Computed values

Mg2In3AlO8 (R-3m) by PBEsol -> hole mass (harmonic mean over directions) 1.313 m_e, shear modulus (Hill average) 66.33 GPa, Young's modulus (Hill average) 173.2 GPa, elastic constant C11 243.6 GPa, elastic constant C12 107.9 GPa
Ta4Nb3 (P6/mmm), -1.2% biaxial strain in the (0001) plane by HSE06 -> volume 18 Å³ per atom
2H-S2W (P63/mmc, #194), at 6 GPa by r2SCAN+D3(BJ) -> lowest optical phonon at the zone centre (negative if imaginary) 40.60 cm⁻¹, mean lattice thermal conductivity at 300 K 144.7 W/(m K), lattice thermal conductivity across the c axis at 300 K 209.4 W/(m K), lattice thermal conductivity along the c axis at 300 K 15.28 W/(m K), mean lattice thermal conductivity at 300 K with a single isotope of each element 210.2 W/(m K) [measured: S2W (P63/mmc) at ambient pressure: thermal conductivity = 53 W/(m K) (bilayer), thermal conductivity = 124 W/(m K) (in the basal plane, 295 K), thermal conductivity = 2.9 W/(m K) (along c, 295 K, frequency-domain thermoreflectance)]
CuGaLaNi (R3m, #160), +3% uniaxial strain along [1-100] by r2SCAN+rVV10 -> density of states within about 0.2 eV of the Fermi level 0.672 states/eV per atom, mean Fermi velocity 4.018 10⁵ m/s, energy relative to the unstrained cell 5.671 meV/atom, uniaxial stress, positive in tension 3.169 GPa
2H-SiC (P63mc), started as wurtzite by PBEsol (remark: without LO-TO splitting) -> top optical phonon 826 cm⁻¹ [measured: SiC (3-layer polytype, F-43m): highest zone-centre phonon = 795 cm⁻¹ (Raman)]
AuInTe2 (P1) by rVV10 -> bulk modulus 27 GPa
ilmenite CdO3Sn (R-3, #148), +1.5% uniaxial strain along [11-20] by PBEsol -> volume 13 Å³ per atom
ZnTe (P6422), -1.2% biaxial strain in the (11-20) plane by HSE06 -> lowest optical phonon at the zone centre (negative if imaginary) 50.30 cm⁻¹